First-principles data

HSE06 run on In2SeBr2Cl2 (Fmmm, #69) finished: volume = 34.2 Å³ per atom
PBEsol run on Mg4Zn3O7 (I4/mmm, #139) (remark: without LO-TO splitting) finished: highest zone-center phonon = 635 cm⁻¹
PBEsol run on Y4O (Pm-3m, #221) finished: bulk modulus = 66 GPa
PBEsol run on Cd2Zn4S3Te3 (P3m1, #156) finished: volume = 25.3 Å³ per atom
PBEsol run on SrLa2TiO6 (R-3) finished: long-wavelength refractive index (mean over directions) = 2.250, birefringence (extraordinary less ordinary index) = -0.021
TM run on Mg3HgTe4 (Pm, #6) finished: computed band gap = 1.32 eV
r2SCAN+rVV10 run on Ti2S3 (R-3m) finished: volume = 17.8 Å³ per atom
PBEsol run on Ir4Ga3Si (P4/mmm, #123) finished: formation energy = -0.43 eV per atom
r2SCAN+rVV10 run on gray As (R-3m), -1% uniaxial strain along [11-20] finished: computed band gap = 0.00 eV; vs experimental value: unstrained As (amorphous): band gap 1.18 eV (300 K)
r2SCAN+D3(BJ) run on ScZn3GaO6 (R3m, #160) finished: volume = 11.4 Å³ per atom
SOGGA run on InVSe2 (P-6m2, #187) finished: computed band gap = 0.00 eV
PET-OMAD-S (machine-learned potential) run on AgCu8 (I4/mmm, #139), biaxially strained by +2.4% in the (001) plane, cell otherwise fixed (remark: without LO-TO splitting) finished: highest zone-center phonon = 227 cm⁻¹
HSE06+D3(BJ) run on Hf2ZrS2Se4 (P3m1, #156) finished: computed smallest direct gap = 1.814 eV
r2SCAN run on TiPtCu2 (P4/mmm, #123), in the unit cell of HfPtCu2 finished: mean distance to the nearest neighbour = 2.714 Å, mean distance from the Ti site to its 12 nearest neighbours = 2.773 Å
HSEsol run on Ni2Zn2Ge (P-3m1, #164) finished: volume = 13.2 Å³ per atom
PBEsol run on Mg2Hg4Te5Se (Cm, #8) finished: transverse speed of sound in a polycrystal = 1.408 km/s, elastic Debye temperature = 147.2 K
MACE-MPA-0+D3(BJ) (machine-learned potential) run on KNa2Sc3Se6 (Cm, #8) finished: transverse speed of sound in a polycrystal = 2.472 km/s, elastic Debye temperature = 284.5 K
HSE06 run on CdAl4Sb4S (R3m, #160) finished: volume = 28.6 Å³ per atom
LDA run on Cd4SnTe5 (Immm, #71) finished: density of states within about 0.2 eV of the Fermi level = 0.187 states/eV per atom
r2SCAN run on Ni5InTe (P4/mmm, #123) finished: volume = 14.0 Å³ per atom
GLLB-SC run on Cs4BaSr3Bi4 (I-42m, #121), under biaxial strain of +1.6% in the (001) plane finished: computed smallest direct gap = 2.169 eV
PET-OMat-S (machine-learned potential) run on Hf2SiO (P6_3/mmc, #194), biaxially strained by +1.5% in the (0001) plane, cell otherwise fixed finished: lowest optical phonon at the zone centre (negative if imaginary) = 51.17 cm⁻¹
HISS run on TiO2 (Pna2_1, #33) finished: volume = 23.7 Å³ per atom; vs experimental value: TiO2 (P42/mnm): volume 10.41 Å³/atom (diffraction)
LDA run on Y2PtAl3 (R-3m, #166) finished: computed band gap = 0.00 eV